Calculated properties

rhombohedral ordered In<sub>0.4</sub>Ga<sub>0.2</sub>Al<sub>0.4</sub>Sb (R3m) by PET-MAD-S 1.6 (machine-learned potential) => VRH shear modulus G 24.09 GPa, Young's modulus (Voigt–Reuss–Hill average) 61.66 GPa, elastic stiffness constant C<sub>11</sub> 82.81 GPa, elastic stiffness constant C<sub>12</sub> 30.11 GPa, elastic stiffness constant C<sub>13</sub> 25.74 GPa, elastic stiffness constant C<sub>33</sub> 91.51 GPa
rock-salt HfN (Fm-3m) by PET-OMat-S (machine-learned potential) => VRH shear modulus G 135.2 GPa, Young's modulus (Voigt–Reuss–Hill average) 344.7 GPa, elastic stiffness constant C<sub>11</sub> 522.2 GPa, elastic stiffness constant C<sub>12</sub> 120.9 GPa, elastic stiffness constant C<sub>44</sub> 103.4 GPa, ν<sub>VRH</sub> 0.274; vs observed: shear modulus 141 GPa (isotropic average), Young's modulus 411 GPa (rock salt), C11 679 GPa (295 K, neutron scattering), C12 119 GPa (rock salt), C44 150 GPa (295 K, neutron scattering), Poisson's ratio 0.25 (cubic)
Mo4S3Se2Te3 (Cm) by SevenNet-0+D3(BJ) (machine-learned potential) => VRH shear modulus G 15.86 GPa, Young's modulus (Voigt–Reuss–Hill average) 43.02 GPa
orthorhombic yttrium cobalt nickel boride YCo<sub>2</sub>Ni<sub>2</sub>B (C222) by SevenNet-l3i5 (machine-learned potential) => VRH shear modulus G 54.31 GPa, Young's modulus (Voigt–Reuss–Hill average) 146.6 GPa, Γ-point frequency of the computational cell's topmost phonon branch 593.1 cm^-1, YNi<sub>4</sub>B–YCo<sub>4</sub>B mixing energy (P6/mmm endmembers as reference) 19.66 meV atom⁻¹, ν<sub>VRH</sub> 0.349, polycrystalline longitudinal sound velocity 5.596 km/s
cubic ordered AlAs<sub>0.25</sub>P<sub>0.75</sub> (P-43m) by GFN1-xTB (tight binding) => VRH shear modulus G 35.77 GPa, Young's modulus (Voigt–Reuss–Hill average) 91.62 GPa, Γ-point frequency of the computational cell's topmost phonon branch 379.9 cm^-1, AlP–AlAs mixing energy (F-43m endmembers as reference) -21.69 meV atom⁻¹, ν<sub>VRH</sub> 0.281, empirical Vickers hardness estimate 5.401 GPa
monoclinic TiTaNbAl<sub>9</sub> intermetallic (Cm) by SevenNet-0 (machine-learned potential) => VRH shear modulus G 26.42 GPa, Young's modulus (Voigt–Reuss–Hill average) 73.81 GPa, Γ-point frequency of the computational cell's topmost phonon branch 330.6 cm^-1, TiNb<sub>2</sub>Al<sub>9</sub>–TiTa<sub>2</sub>Al<sub>9</sub> mixing energy (C2/m endmembers as reference) -0.107 meV atom⁻¹, ν<sub>VRH</sub> 0.397, polycrystalline longitudinal sound velocity 5.625 km/s
orthorhombic ordered Si<sub>0.5</sub>Sn<sub>0.25</sub>Ge<sub>0.25</sub> (Pmm2) by PET-OMat-S (machine-learned potential) => VRH shear modulus G 39.44 GPa, Young's modulus (Voigt–Reuss–Hill average) 97.50 GPa, SiGe–SiSn mixing energy (Pmma endmembers as reference) 13.36 meV atom⁻¹
Y4Sb2S3 (P-6m2) by r²SCAN (remark: doubtful: differences from other cells or methods may come from unequal k-meshes, smearings or other settings) => VRH shear modulus G 34.10 GPa, Young's modulus (Voigt–Reuss–Hill average) 86.99 GPa, elastic stiffness constant C<sub>11</sub> 106.2 GPa, elastic stiffness constant C<sub>12</sub> 50.32 GPa, elastic stiffness constant C<sub>13</sub> 36.60 GPa, elastic stiffness constant C<sub>33</sub> 121.8 GPa
rhombohedral yttrium scandium indium oxide Y<sub>3</sub>ScIn<sub>4</sub>O<sub>12</sub> (R3) by SevenNet-0 (machine-learned potential) => VRH shear modulus G 53.98 GPa, Young's modulus (Voigt–Reuss–Hill average) 143.8 GPa, Γ-point frequency of the computational cell's topmost phonon branch 568.2 cm^-1, ScInO<sub>3</sub>–YInO<sub>3</sub> mixing energy (R3c endmembers as reference) 6.575 meV atom⁻¹
tetragonal ordered Ta<sub>0.5</sub>Nb<sub>0.5</sub>Te<sub>4</sub> (P422) by RPBE => VRH shear modulus G 19.35 GPa, Young's modulus (Voigt–Reuss–Hill average) 47.18 GPa, Γ-point frequency of the computational cell's topmost phonon branch 205.8 cm^-1, ν<sub>VRH</sub> 0.219, polycrystalline longitudinal sound velocity 2.816 km/s, S-wave velocity of the polycrystalline material 1.689 km/s
L12 FeCu3 (Pm-3m) by EAM (force field) (remark: not the ground state) => VRH shear modulus G 40.47 GPa, Young's modulus (Voigt–Reuss–Hill average) 110.0 GPa, Γ-point frequency of the computational cell's topmost phonon branch 273.2 cm^-1, alloy formation energy referenced to the Fm-3m phases of iron and copper 7.064 meV atom⁻¹, ν<sub>VRH</sub> 0.359
orthorhombic titanium iridium oxide TiIrO<sub>4</sub> (Cmmm) by SevenNet-l3i5 (machine-learned potential) => VRH shear modulus G 77.47 GPa, Young's modulus (Voigt–Reuss–Hill average) 209.2 GPa, ν<sub>VRH</sub> 0.350
monoclinic AlB<sub>3</sub>N<sub>2</sub>P<sub>2</sub> (P2<sub>1</sub>/m) by PET-MAD-S 1.6+D3(BJ) (machine-learned potential) => VRH shear modulus G 30.73 GPa, Young's modulus (Voigt–Reuss–Hill average) 77.08 GPa, Γ-point frequency of the computational cell's topmost phonon branch 1201 cm^-1, ν<sub>VRH</sub> 0.254
monoclinic ordered In<sub>0.5</sub>Ga<sub>0.5</sub>ScO<sub>3</sub> (Cm) by GGA-PBEsol => VRH shear modulus G 47.72 GPa, Young's modulus (Voigt–Reuss–Hill average) 125.2 GPa, Γ-point frequency of the computational cell's topmost phonon branch 696.9 cm^-1, ν<sub>VRH</sub> 0.311, polycrystalline longitudinal sound velocity 5.813 km/s, S-wave velocity of the polycrystalline material 3.042 km/s
trigonal ordered Zn<sub>0.75</sub>Cd<sub>0.25</sub>Cl<sub>1.5</sub>Br<sub>0.5</sub> (P3m1) by PET-MAD-S 1.6+D3(BJ) (machine-learned potential) => VRH shear modulus G 12.47 GPa, Young's modulus (Voigt–Reuss–Hill average) 32.21 GPa, elastic stiffness constant C<sub>11</sub> 70.90 GPa, elastic stiffness constant C<sub>12</sub> 32.50 GPa, elastic stiffness constant C<sub>13</sub> 8.71 GPa, elastic stiffness constant C<sub>33</sub> 27.01 GPa
InPbI3 (Cmcm) by PET-OMAD-S (machine-learned potential) => VRH shear modulus G 5.70 GPa, Young's modulus (Voigt–Reuss–Hill average) 15.55 GPa, Γ-point frequency of the computational cell's topmost phonon branch 101.5 cm^-1, ν<sub>VRH</sub> 0.363, polycrystalline longitudinal sound velocity 2.109 km/s, S-wave velocity of the polycrystalline material 0.978 km/s